Computed values

formula & space group & system & method & remark & result & experiment \\
\hline
FePtNi2 & #166 & - & SevenNet-0 (machine-learned potential) & - & VRH shear modulus G 66.11 GPa; E_Hill 181.4 GPa; elastic stiffness constant C11 357.1 GPa; elastic stiffness constant C12 213.8 GPa; elastic stiffness constant C13 142.8 GPa; elastic stiffness constant C33 408.5 GPa & - \\
PTaO4 & #63 & - & DFT-PBE & - & VRH shear modulus G 83.70 GPa; E_Hill 208.5 GPa & - \\
Ga4AlP5 & R3m & - & SevenNet-0+D3(BJ) (machine-learned potential) & - & VRH shear modulus G 27.20 GPa; E_Hill 73.27 GPa; elastic stiffness constant C11 120.7 GPa; elastic stiffness constant C12 62.27 GPa; elastic stiffness constant C13 56.58 GPa; elastic stiffness constant C33 126.3 GPa & - \\
hexagonal close-packed Pt & - & - & MEAM (force field) & - & VRH shear modulus G 75.15 GPa; E_Hill 207.4 GPa; elastic stiffness constant C11 403.5 GPa; elastic stiffness constant C12 241.2 GPa; elastic stiffness constant C13 230.2 GPa; elastic stiffness constant C33 381.5 GPa & Pt (Fm-3m): shear modulus 64.2 GPa (pure, drawn); Pt (fcc, Fm-3m): Young's modulus 170 GPa (293 K) \\
ZnSiSb2 & #160 & - & MACE-MPA-0 (machine-learned potential) & - & VRH shear modulus G 13.98 GPa; E_Hill 38.04 GPa; elastic stiffness constant C11 71.16 GPa; elastic stiffness constant C12 41.62 GPa; elastic stiffness constant C13 28.48 GPa; elastic stiffness constant C33 70.84 GPa & - \\
cubic GeTe & #225 & - & DFT (LDA) & - & VRH shear modulus G 48.06 GPa; E_Hill 112.8 GPa; elastic stiffness constant C11 177.1 GPa; elastic stiffness constant C12 -2.09 GPa; elastic stiffness constant C44 30.82 GPa; Poisson's ratio from the Hill-averaged bulk and shear moduli 0.174 & GeTe (R3m): shear modulus 20 GPa (resonant ultrasound spectroscopy at room temperature), Young's modulus 50.9 GPa (resonant ultrasound spectroscopy at room temperature); GeTe (rhombohedral, R3m): Poisson's ratio 0.25 (ceramic, 300 K, derived from ultrasonic sound velocities) \\
PtPd2NiSi4 & #6 & - & SevenNet-l3i5 (machine-learned potential) & - & VRH shear modulus G 36.57 GPa; E_Hill 101.5 GPa & - \\
ordered Ge2.5Si0.5N4 & #82 & - & DFT-PBEsol & - & VRH shear modulus G 107.5 GPa; E_Hill 274.4 GPa; elastic stiffness constant C11 283.4 GPa; elastic stiffness constant C12 164.8 GPa; elastic stiffness constant C13 164.1 GPa & - \\
TiSiO4 & C2 & - & MACE-MPA-0 (machine-learned potential) & - & VRH shear modulus G 15.97 GPa; E_Hill 41.34 GPa & - \\
ordered CuGa0.5Al0.5O2 & #164 & on the lattice of Cu2InAlO4 & DFT-PBE & - & VRH shear modulus G 52.90 GPa; E_Hill 133.5 GPa; elastic stiffness constant C11 143.2 GPa; elastic stiffness constant C12 49.20 GPa; elastic stiffness constant C13 43.30 GPa & - \\
ordered Mg0.75Cd0.125Zn0.125S & #65 & - & MACE-MPA-0 (machine-learned potential) & - & VRH shear modulus G 42.03 GPa; E_Hill 105.4 GPa; Poisson's ratio from the Hill-averaged bulk and shear moduli 0.254; polycrystalline longitudinal elastic wave velocity vl 6.179 km s⁻¹; polycrystalline transverse sound velocity 3.547 km s⁻¹; elastic Debye temperature θD 447.4 K & - \\
Fe2CoPt3Ni2 & #25 & - & MACE-MPA-0 (machine-learned potential) & - & VRH shear modulus G 100.5 GPa; E_Hill 261.7 GPa & - \\
B2 IrAl & #221 & - & DFT-PBE & - & VRH shear modulus G 88.96 GPa; E_Hill 236.4 GPa; elastic stiffness constant C11 299.7 GPa; elastic stiffness constant C12 194.9 GPa; elastic stiffness constant C44 126.8 GPa & - \\
In3P2Sb & #156 & - & PET-OMat-S (machine-learned potential) & - & VRH shear modulus G 23.43 GPa; E_Hill 60.09 GPa; elastic stiffness constant C11 74.96 GPa; elastic stiffness constant C12 30.03 GPa; elastic stiffness constant C13 28.18 GPa; elastic stiffness constant C33 92.31 GPa & - \\
SiSe2 & #154 & - & MACE-MPA-0 (machine-learned potential) & - & VRH shear modulus G 15.12 GPa; E_Hill 37.56 GPa; elastic stiffness constant C11 37.80 GPa; elastic stiffness constant C12 16.36 GPa; elastic stiffness constant C13 9.33 GPa; elastic stiffness constant C33 79.99 GPa & - \\
ordered WGe0.5Si1.5 & #109 & - & MACE-MPA-0 (machine-learned potential) & - & VRH shear modulus G 179.3 GPa; E_Hill 440.3 GPa; elastic stiffness constant C11 557.9 GPa; elastic stiffness constant C12 102.8 GPa; elastic stiffness constant C13 136.5 GPa; elastic stiffness constant C33 561.9 GPa & - \\
Ga7P4As3 & #8 & - & GFN1-xTB (tight binding) & - & VRH shear modulus G 34.57 GPa; E_Hill 87.82 GPa & - \\
CdMn5S6 & #12 & - & MACE-MPA-0 (machine-learned potential) & not the ground state & VRH shear modulus G 20.61 GPa; E_Hill 55.26 GPa & - \\
MnFePd & P3m1 & - & SevenNet-0 (machine-learned potential) & - & VRH shear modulus G 68.53 GPa; E_Hill 184.0 GPa; elastic stiffness constant C11 332.2 GPa; elastic stiffness constant C12 170.4 GPa; elastic stiffness constant C13 78.64 GPa; elastic stiffness constant C33 430.2 GPa & - \\
rock-salt InN & Fm-3m & - & PET-OMAD-S (machine-learned potential) & - & VRH shear modulus G 99.70 GPa; E_Hill 250.7 GPa; energy difference ΔE with respect to the wurtzite phase 162.6 meV atom⁻¹; Poisson's ratio from the Hill-averaged bulk and shear moduli 0.257; polycrystalline longitudinal elastic wave velocity vl 5.988 km s⁻¹; polycrystalline transverse sound velocity 3.424 km s⁻¹ & - \\
TiVC & #156 & - & MACE-MPA-0 (machine-learned potential) & - & VRH shear modulus G 71.36 GPa; E_Hill 191.4 GPa; elastic stiffness constant C11 341.9 GPa; elastic stiffness constant C12 115.7 GPa; elastic stiffness constant C13 130.1 GPa; elastic stiffness constant C33 379.6 GPa & - \\
ordered In0.75Ga0.25Sb & #8 & - & PET-OMat-S (machine-learned potential) & - & VRH shear modulus G 18.04 GPa; E_Hill 46.53 GPa; Poisson's ratio from the Hill-averaged bulk and shear moduli 0.289; estimated Vickers hardness (empirical correlation) 2.724 GPa; polycrystalline longitudinal elastic wave velocity vl 3.370 km s⁻¹; polycrystalline transverse sound velocity 1.834 km s⁻¹ & - \\
GeSi3C4 & P3m1 & on the lattice of SnSi3C4 & PET-OMat-S+D3(BJ) (machine-learned potential) & - & VRH shear modulus G 158.8 GPa; E_Hill 343.7 GPa; elastic stiffness constant C11 370.6 GPa; elastic stiffness constant C12 42.25 GPa; elastic stiffness constant C13 3.89 GPa; elastic stiffness constant C33 393.2 GPa & - \\
ZnSnO3 & #29 & - & MACE-MPA-0 (machine-learned potential) & - & VRH shear modulus G 66.54 GPa; E_Hill 173.6 GPa; Poisson's ratio from the Hill-averaged bulk and shear moduli 0.304; polycrystalline longitudinal elastic wave velocity vl 5.950 km s⁻¹; polycrystalline transverse sound velocity 3.156 km s⁻¹; elastic Debye temperature θD 464.7 K & - \\
layered hexagonal AlN & - & at 10 GPa & LAK & - & VRH shear modulus G 148.5 GPa; E_Hill 375.4 GPa; ΔH relative to the wurtzite (B4) phase 88.59 meV atom⁻¹ & AlN (P63mc) at ambient pressure: shear modulus 131 GPa, Young's modulus 350 GPa (typical value) \\
ordered Ba0.5Ca0.5HfO3 & #25 & - & CHGNet 0.3.0 (machine-learned potential) & - & VRH shear modulus G 62.90 GPa; E_Hill 164.0 GPa; Poisson's ratio from the Hill-averaged bulk and shear moduli 0.304; polycrystalline longitudinal elastic wave velocity vl 5.559 km s⁻¹; polycrystalline transverse sound velocity 2.951 km s⁻¹; elastic Debye temperature θD 402.7 K & - \\
hexagonal diamond Sn & P63/mmc & - & DFT-PBEsol & - & VRH shear modulus G 22.73 GPa; E_Hill 57.84 GPa; elastic stiffness constant C11 75.72 GPa; elastic stiffness constant C12 29.75 GPa; elastic stiffness constant C13 20.55 GPa; elastic stiffness constant C33 87.95 GPa & Sn (I41/amd): shear modulus 20 GPa; Sn (β (tetragonal), I41/amd): Young's modulus 44 GPa \\
Cd2ZnTe3 & #119 & - & PET-OMat-S+D3(BJ) (machine-learned potential) & - & VRH shear modulus G 14.48 GPa; E_Hill 38.96 GPa; elastic stiffness constant C11 65.74 GPa; elastic stiffness constant C12 23.13 GPa; elastic stiffness constant C13 36.69 GPa; elastic stiffness constant C33 54.79 GPa & - \\
Fe2CoNi5 & #47 & - & SevenNet-0 (machine-learned potential) & - & VRH shear modulus G 52.12 GPa; E_Hill 141.7 GPa & - \\
Zr3N4 & #227 & - & PET-OMat-S (machine-learned potential) & - & VRH shear modulus G 79.57 GPa; E_Hill 210.0 GPa; elastic stiffness constant C11 270.0 GPa; elastic stiffness constant C12 156.1 GPa; elastic stiffness constant C44 99.54 GPa; Poisson's ratio from the Hill-averaged bulk and shear moduli 0.320 & Zr3N4 (Pnma): Young's modulus 171.5 GPa (film, mean of five paired hardness and modulus readings) \\
TaVN & P3m1 & - & PET-OMAD-S (machine-learned potential) & - & VRH shear modulus G 94.62 GPa; E_Hill 251.8 GPa; elastic stiffness constant C11 409.4 GPa; elastic stiffness constant C12 140.9 GPa; elastic stiffness constant C13 183.3 GPa; elastic stiffness constant C33 394.8 GPa & - \\
rock-salt RbF & - & - & DFT-PBE & - & VRH shear modulus G 13.29 GPa; E_Hill 33.89 GPa; elastic stiffness constant C11 50.14 GPa; elastic stiffness constant C12 12.67 GPa; elastic stiffness constant C44 10.53 GPa & shear modulus 12.7 GPa, Young's modulus 33.35 GPa (NaCl structure, polycrystal, 298 K, Voigt-Reuss-Hill average of single-crystal constants, from single-crystal elastic constants), C11 55.3 GPa (295 K), C12 14 GPa (295 K), C44 9.1 GPa (rock salt, single crystal) \\